Formula, Space group, System, Theory, Result, experiment
AlB2-type TiB2, "P6/mmm, No. 191", -, GGA-PBEsol, calculated energy band gap 0.00 eV, "band gap = 0 eV (a metal, no gap)"
TlSbSeS, P-1, -, r2SCAN+rVV10, calculated energy band gap 0.95 eV, -
Ag3Sn2Te4, C2/c, -, r2SCAN+rVV10, magnetic moment 0.00 μB per atom, -
(100) monoclinic Nb2NiAs surface, "P21/m, No. 11", -, the study of adsorption in HSE06+D4 (starting from r2SCAN's structures), "O* adsorption energy ΔE_ads (hybrid DFT, HSE06+D4) -1.83 eV", -
spiroffite (Mn2Te3O8), -, -, r2SCANh, "maximum on-site magnetic moment 4.16 Bohr magnetons; J_s 0.00 T; lowest energy among non-FM spin configurations, referenced to FM -14 meV per magnetic atom", -
zircon-type LaVO4, -, -, an optimally tuned hybrid with spin-orbit coupling, calculated energy band gap 5.25 eV, "LaVO4 (monoclinic monazite, P21/c): band gap = 3.4 eV (powder, 300 K, diffuse reflectance)"
orthorhombic SrUO3, "Pnma, No. 62", -, HSE, calculated energy band gap 2.45 eV, -
(100) orthorhombic ZnSiN2 surface, -, -, r2SCAN+rVV10, ionization potential 5.69 eV, -
Gd3InN, Pm-3m, (110) surface, r²SCAN, work function Φ 2.62 eV, -
monoclinic Ca23GaZr4O32, "Cm, No. 8", -, r2SCAN0, V/N 14.4 Å³/atom, -
orthorhombic BiF3, -, -, HSE, calculated lowest direct bandgap 6.27 eV, -
(001) tetragonal Na4OBr2 surface, "I4/mmm, No. 139", -, r²SCAN, ionization potential 4.33 eV, -